When a (001) slab of monoclinic Cu₅Al [P2/m, no. 10] (12.6 Å film) is calculated with PBE, the theoretical band gap Eg is 0.0 eV. We ran r2SCAN on a nanosheet of hexagonal InS (indium monosulfide) [P6₃/mmc, no. 194] (3 layers) and found that its VBM depth below vacuum is 6.2 eV. When a neutral Na vacancy in NaCrSe2 [R-3m] (28-atom cell, from the pure elements) is calculated with PBEsol, the defect formation energy is 1.9 eV. We ran PBE on a (001) film of VNi2 (about 8 Å thick) and found that its density of states within about 0.2 eV of the Fermi energy is 1.407 states/eV per atom. We ran PBE+D3(BJ) on substitutional P on the S site (site 2 of 2) in trigonal ordered MoS₀.₅Se₁.₅ [P3m1, no. 156] (1 in 6) and found that its energy of substitution is 1.6 eV. When a (100) slab of tetragonal NiAgCu₂ [I4̄m2, no. 119] (5.5 Å film) is calculated with PBEsol, the density of states within about 0.2 eV of the Fermi energy is 0.722 states/eV per atom. When cubic SrCd₃F₈ [Pm3̄m, no. 221] is calculated with PET-MAD-S 1.6 (machine-learned potential), the polycrystalline transverse sound velocity is 2.245 km s⁻¹ and the Debye temperature from elastic constants is 314.8 K. When substitutional C on the N site in monoclinic Li₄NH (lithium nitride hydride) [C2/c, no. 15] (1 in 4) is calculated with r2SCAN, the theoretical maximum bandgap in the neighbourhood of the Fermi energy is 0.675 eV and the theoretical energy separation between the highest filled and lowest empty states is 0.484 eV. We ran HSE06 on a (112̄0) slab of 9R-zinc sulphide (7.5 Å film) and found that its VBM depth below vacuum is 6.8 eV. Experimentally, ZnS (phase not stated) has an ionisation energy of 7.5 eV. We ran PBEsol on substitutional W on the Ti site in trigonal HfZrTiN₃ [P3m1, no. 156] (1 in 4) and found that its energy of substitution is 3.3 eV. We ran RPBE on a neutral Ca-site vacancy in tetragonal CaCo₂As₂ [I4/mmm, no. 139] (25-atom cell) and found that its density of states within about 0.4 eV of the Fermi energy is 0.660 states/eV per atom, its electron spin polarization in an energy window around EF is 9.95 %, its total spin moment ms of the cell is 6.257 μB and its maximum site-projected spin moment is 0.615 μB. When substitutional Sb on the Te site (next to 6 Pb) in cubic EuPb₃Te₄ [Pm3̄m, no. 221] (12.5% Sb) is calculated with PBE, the maximum site-projected spin moment is 6.508 μB. We ran LDA on trigonal HfTe₂ (hafnium ditelluride) [P3̄m1, no. 164] and found that its density of states within about 0.4 eV of the Fermi energy is 0.302 states/eV per atom. When monoclinic InAl₂N₃ [Cm, no. 8] is calculated with PET-OMAD-S (machine-learned potential), the atomic volume is 12 Å3/atom. We ran PBE on the (11-20) surface of Si2GeSn [R3m] (6.2 Å film, hydrogen-capped) and found that its electron affinity (EA) is 3.4 eV. When a (010) slab of monoclinic In₂AlP₃ [Cc, no. 9] (18.2 Å film) is calculated with LDA (remark: doubtful: it includes the strain energy of another functional's geometry), the surface formation energy is 1.0 J m-2. When a (010) slab of orthorhombic Sr₃Fe₂O₅ [Immm, no. 71] (7.6 Å film) is calculated with PBEsol, the net magnetic moment μ is 0.6 Bohr magnetons per atom. We ran PBEsol on orthorhombic SnS (tin monosulfide) [Pnma, no. 62] and found that its atomic volume is 23 Å3/atom. In experiments on it, the volume is 24.54 Å³/atom (diffraction). When orthorhombic BaSrHf₂O₆ [Cmcm, no. 63] is calculated with r2SCAN, the E_form is -3.7 eV atom⁻¹. We ran PBEsol on a (100) slab of orthorhombic ordered Hf₀.₅Zr₀.₅N [Pmmn, no. 59] (9.4 Å film) and found that its theoretical band gap Eg is 0.0 eV. We ran PBE+D3(BJ) on orthorhombic LaTe₃ (lanthanum tritelluride) [Cmcm, no. 63] and found that its theoretical band gap Eg is 0.0 eV. When LaTe3 (Cmcm) is measured, the band gap is 0 eV (a metal, no gap). When the (111) surface of fluorite-type CoSi2 [Fm-3m] (9.3 Å film) is calculated with r2SCAN, the electron work function is 5.3 eV. In the lab, CoSi2 (Fm-3m) shows a work function of 4.77 eV (photoemission in ultrahigh vacuum). When the (001) surface of ZrB12 [Fm-3m] (7.4 Å film) is calculated with PBEsol, the density of states within about 0.2 eV of the Fermi energy is 0.223 states/eV per atom. We ran MACE-MPA-0 (machine-learned potential) on a (110) slab of GaP (gallium phosphide) (7.8 Å film) and found that its surface formation energy is 0.7 J m-2. When the (110) surface of GaP (F-43m) is measured, the surface energy is 1.5 J/m² (single crystal, (110) face, indentation bend fracture).